DFT results

crystal	symmetry	system	functional	work function [eV]	observed
tin diselenide(112̄0) surface	No. 180	10.0 Å film	r2SCAN+D3(BJ)	5.3	SnSe2 (1T (CdI2-type), P-3m1): work function 5.35 eV (film, (001) face, UPS)
ordered Hf₀.₅Zr₀.₅Si(100) surface	No. 11	5.3 Å film	DFT-r2SCAN	3.7	-